Calculated properties

MgCu2-type BaPd2, neutral palladium vacancy defect, supercell size: 24 atoms
functional: DFT (LDA)
density of states within about 0.4 eV of the Fermi energy: 0.293 states/eV per atom

CeRhAs in Pnma
functional: DFT (LDA)
V/N: 18.8 A^3/atom
lab value: volume 19.92 Å³/atom (diffraction)

(11-20) Nb2CSb MAX phase surface in P6_3/mmc, film thickness 6.6 Å
functional: r²SCAN+SOC
remark: doubtful: it includes the strain energy of another functional's geometry
surface formation energy: 1.87 J/m²

Au4CuAgSn6 in P3m1
functional: RPBE
calculated E_gap: 0.00 eV

(110) zinc-blende BP surface in F-43m, film thickness 16.1 Å
functional: HSE06@PBE
EA: 4.72 eV

IrCoAl2 in P4/mmm, gallium at the aluminum position, 25% Ga doping
functional: DFT-PBE
remark: doubtful: the average over energy may be far from the value at the Fermi level itself, and can even change the other way
density of states within about 0.4 eV of the Fermi energy: 0.332 states/eV per atom

HfPtSi2 in Pmn21, Ge substituting for Si (next to 3 Hf, 4 Pt and 3 Si), 1 in 16
functional: PET-MAD-S 1.6 (machine-learned potential)
ΔE_sub: 0.55 eV

Ba2SrTi3O9 in Pm, neutral titanium vacancy defect (site 1 of 2), supercell size: 30 atoms
functional: DFT-PBEsol
largest on-site spin moment: 0.504 Bohr magnetons

Ag2AlGaSe4 in I-4, neutral selenium vacancy defect, 40-atom supercell, referenced to the pure elements
functional: PET-OMat-S (machine-learned potential)
formation enthalpy: 2.62 eV

Sn6C5Ge in P3m1
functional: DFT (LDA)
density of states within about 0.4 eV of the Fermi energy: 0.189 states/eV per atom

Ge3Si3N8 in R-3m, neutral silicon vacancy defect, 28-atom supercell, referenced to the pure elements
functional: DFT-PBEsol
formation enthalpy: 9.76 eV

MgCoF4 in Cmmm
functional: DFT-PBE
largest on-site spin moment: 2.820 Bohr magnetons

monoclinic InGaO3 in C2/m, (100) surface, 12.7 Å film
functional: DFT (LDA)
calculated E_gap: 1.76 eV
lab value: bulk InGaO3 (β-Ga2O3 type, C2/m): band gap 3.3 eV (approximate)

HfZr5C2N4 in Pm
functional: DFT-r2SCAN
density of states within about 0.4 eV of the Fermi energy: 0.273 states/eV per atom
mixing energy relative to Hf3CN2 and Zr3CN2 in the P21/m structure: -0.699 meV per atom

(11-20) AlCu surface in P-6m2, film thickness 9.8 Å
functional: DFT (LDA)
vacuum work function: 3.97 eV

GaAlN2 in P3m1, tin at the aluminum position, 1 of 9 replaced
functional: DFT-PBEsol
calculated widest band gap in the vicinity of the Fermi level: 2.305 eV
calculated highest occupied to lowest unoccupied eigenvalue gap: 0.000 eV